Computed values

G0W0 from r2SCAN run on TaO2Br [Cmcm] finished: lowest direct r2SCAN+G0W0 bandgap = 3.68 eV, ΔE_g (direct minus fundamental, G0W0 from r²SCAN) = 0.05 eV
G0W0 from r2SCAN run on Ba2ZnTeO6 [Fm-3m] finished: lowest direct r2SCAN+G0W0 bandgap = 3.12 eV, ΔE_g (direct minus fundamental, G0W0 from r²SCAN) = 0.00 eV
G0W0 from r2SCAN run on RbHClF [Cm] finished: lowest direct r2SCAN+G0W0 bandgap = 9.06 eV, ΔE_g (direct minus fundamental, G0W0 from r²SCAN) = 0.04 eV
G0W0 from r2SCAN run on SrMg2N2 [P6_3/mmc], start: r²SCAN finished: lowest direct r2SCAN+G0W0 bandgap = 2.98 eV, ΔE_g (direct minus fundamental, G0W0 from r²SCAN) = 0.00 eV
G0W0 from r2SCAN run on orthorhombic Ba2SiO4 [Pnma], start: r²SCAN finished: lowest direct r2SCAN+G0W0 bandgap = 7.47 eV, ΔE_g (direct minus fundamental, G0W0 from r²SCAN) = 0.00 eV
G0W0 from r2SCAN run on NaTaO3 [R3c] finished: lowest direct r2SCAN+G0W0 bandgap = 4.86 eV, ΔE_g (direct minus fundamental, G0W0 from r²SCAN) = 0.00 eV; vs lab value: NaTaO3 (orthorhombic, Pnma): band gap 4.1 eV (direct)
G0W0 from r2SCAN run on LaAlO3 [Imma] finished: lowest direct r2SCAN+G0W0 bandgap = 5.74 eV, ΔE_g (direct minus fundamental, G0W0 from r²SCAN) = 0.00 eV; vs lab value: LaAlO3 (perovskite, R-3c): band gap 5.6 eV
G0W0 from r2SCAN run on Cs2AgSbBr6 [P-3m1], start: r²SCAN finished: lowest direct r2SCAN+G0W0 bandgap = 4.18 eV, ΔE_g (direct minus fundamental, G0W0 from r²SCAN) = 0.24 eV
G0W0 from r2SCAN run on KCdAs [P4/nmm], start: r²SCAN finished: lowest direct r2SCAN+G0W0 bandgap = 1.03 eV, ΔE_g (direct minus fundamental, G0W0 from r²SCAN) = 0.00 eV
G0W0 from r2SCAN run on c-BP finished: lowest direct r2SCAN+G0W0 bandgap = 4.52 eV, ΔE_g (direct minus fundamental, G0W0 from r²SCAN) = 2.37 eV; vs lab value: BP (F-43m): smallest direct gap 4.25 eV (film, photo- and electroreflectance)
G0W0 from r2SCAN run on ordered Na0.5Li0.5B6C [Pm] finished: lowest direct r2SCAN+G0W0 bandgap = 2.79 eV, ΔE_g (direct minus fundamental, G0W0 from r²SCAN) = 0.26 eV
G0W0 from r2SCAN run on Pt3P2S8 [P-3m1] finished: lowest direct r2SCAN+G0W0 bandgap = 3.12 eV, ΔE_g (direct minus fundamental, G0W0 from r²SCAN) = 0.03 eV